DFT results

- rhombohedral TiScO3 (space group R-3): DFT (r2SCAN) V/N 11.1 Å3/atom
- cubic Sc2HgS4 (space group Fd-3m): DFT (r2SCAN) V/N 22.4 Å3/atom
- monoclinic RuHgCu2Se4 (space group P21): r2SCAN+rVV10 V/N 19.5 Å3/atom
- monoclinic Cu3WAs4 (space group P2/m): r2SCAN+rVV10 V/N 16.3 Å3/atom
- Mn2HfSe4 (space group Pbam): r2SCAN+rVV10 V/N 21.9 Å3/atom
- tetragonal WNbCrO6 (space group P42nm): r2SCAN+U V/N 10.9 Å3/atom
- monoclinic InWBa3P4 (space group C2/c): DFT (r2SCAN) V/N 29.9 Å3/atom
- SrMg5In (space group P4/nmm), no spin: DFT (r2SCAN) V/N 26.2 Å3/atom
- monoclinic SnNi3O5 (space group P21/c): r2SCAN+U+rVV10 V/N 10.2 Å3/atom
- Tm5ZrMnCo9Si2 (space group R3m): DFT (r2SCAN) V/N 15.1 Å3/atom
- orthorhombic Cu3TiP2 (space group Pmn21): r2SCAN+rVV10 V/N 13.2 Å3/atom
- Al2Te2S (space group Cc): r2SCAN+rVV10 V/N 29.1 Å3/atom
- trigonal Bi6MnMg10Te2 (space group P3m1): r2SCAN+rVV10 V/N 28.5 Å3/atom
- orthorhombic ZrCuBa2N3 (space group Cmce): DFT (r2SCAN) V/N 19.4 Å3/atom
- orthorhombic TiPb2O6 (space group Pbcn): r2SCAN+rVV10 V/N 12.3 Å3/atom
- Y2ZnAs2Se (space group Pnma): r2SCAN+rVV10 V/N 23.0 Å3/atom
- VSeF2 (space group P1): r2SCAN+U+rVV10 V/N 16.4 Å3/atom
- monoclinic GaLaO3 (space group P21/m): DFT (r2SCAN) V/N 14.0 Å3/atom; vs expt.: GaLaO3 (Pnma): volume 11.78 Å³/atom (diffraction)
- Ac2MoO5 (space group Pnma): DFT (r2SCAN) V/N 17.2 Å3/atom
- trigonal Ta3B (space group P-3m1): DFT (r2SCAN) V/N 15.6 Å3/atom
- monoclinic SnSc2Au2S4 (space group Cm): r2SCAN+rVV10 V/N 20.6 Å3/atom
- CdTeS3 (space group P21/c): DFT (r2SCAN) V/N 26.7 Å3/atom
- orthorhombic YC (space group Pna21): r2SCAN+rVV10 V/N 17.2 Å3/atom
- tetragonal Cu3AsTe4 (space group I-42m): r2SCAN+rVV10 V/N 26.1 Å3/atom